crystal  symmetry  system  lab value  theory  volume [Å³ per atom]
RbMgTlF4  I4mm  +2.4% biaxial strain in the (001) plane  -  PET-OMat-S (machine-learned potential)  17.7
Ti2ZnGe3  Amm2  +2% biaxial strain in the (100) plane  -  HSE12s  16.0
Hf4ZnGaC2  #187  -  -  SOGGA11  17.0
Ca6AgAuIn4  I4/mmm  -  -  r²SCAN  26.9
hexagonal Sb2Te  #164  +1.6% uniaxial strain along [1-100]  -  HSE06+D3(BJ)  29.7
YAgSn  #216  -  -  OFR2  24.5
TiNbSi2  #26  -  -  PET-OMat-S (machine-learned potential)  15.2
RbLiZnO2  #119  -  -  GGA-PBEsol  13.8
Zr3S2Te4  P3m1  -  -  vdW-DF3-opt2  27.4
ordered Cd0.75Hg0.25S0.25Te0.75  #6  at 3 GPa  -  GGA-PBEsol  29.9
BaSrCa2As2O  #107  -  -  MACE-MPA-0 (machine-learned potential)  26.3
ZnSnSSe  #166  -  -  r²SCAN  21.5
Hf2TaSn  #63  -  -  r2SCAN+SOC  20.4
Th3P4-type Zr3N4  -  -  volume 10.94 Å³/atom (diffraction)  PET-OMat-S (machine-learned potential)  11.2
ordered Sn0.125Si0.375Ge0.5  #156  at 0.5 GPa  -  CHGNet 0.3.0 (machine-learned potential)  23.5
BaGa4Al3  #123  -  -  SG4  21.0
SbS2  C2/m  -  -  HSE06+D3(BJ)  21.6
cubic antiperovskite Sr3GeO  -  -  Sr3GeO (Pnma): volume 25.73 Å³/atom (diffraction)  MS-PBEl  26.5
WMoIrPt  Pmmm  -  -  PET-OMAD-S (machine-learned potential)  14.8
ZrSeS  Cm  -  -  SevenNet-0+D3(BJ) (machine-learned potential)  23.3
orthorhombic SnSe  #62  -  SnSe (Fm-3m): volume 27.27 Å³/atom (diffraction)  BEEF-vdW  30.1
TiIrCu4  #216  -  -  GGA-PBEsol  12.3
SrNi2Zn2  Fmmm  -  -  r²SCAN  17.3
CdPtSn  F-43m  -  -  MS-PBEl  21.6
Cd2BaP2  #139  -  -  SCAN+rVV10  24.5
TaCu5  #123  -  -  WC  12.6
In4Ga3N3As4  #160  -  -  GGA-PBEsol  20.1
glaserite-type K3LuV2O8  -  -  volume 16.07 Å³/atom (293 K, diffraction)  r2SCAN+SOC  15.9
ScBiV2O8  #119  -  -  PET-OMAD-S (machine-learned potential)  12.9
Sr3Ga2S6  I4/mmm  -  -  SevenNet-0 (machine-learned potential)  24.2
YHBrI  #186  -  -  PET-OMAD-S+D3(BJ) (machine-learned potential)  22.2
Pd3Sn2S2  #166  -  -  r2SCAN+D3(BJ)  19.0